First-principles data

HSE06 predicts that Mg2ZnN2 (I4/mmm) (-2% uniaxial strain along [100]) has a calculated lowest direct band-gap energy E_dir of 1.194 eV.
TASK gives MgZnO2 (Cmmm) (at 1.5 GPa) a calculated lowest direct band-gap energy E_dir of 3.841 eV. In the lab, MgZnO2 (alloy, P63mc) shows a band gap of 4.5 eV (film).
HSE06 predicts that Al6BP7 (R3m, no. 160) has a calculated lowest direct band-gap energy E_dir of 1.822 eV and a directionally averaged hole effective mass (harmonic mean) of 0.387 m0.
rVV10 gives PtSnZrS6 (Cm, no. 8) (fixed ZrSnPtSe6 cell) a calculated lowest direct band-gap energy E_dir of 1.111 eV.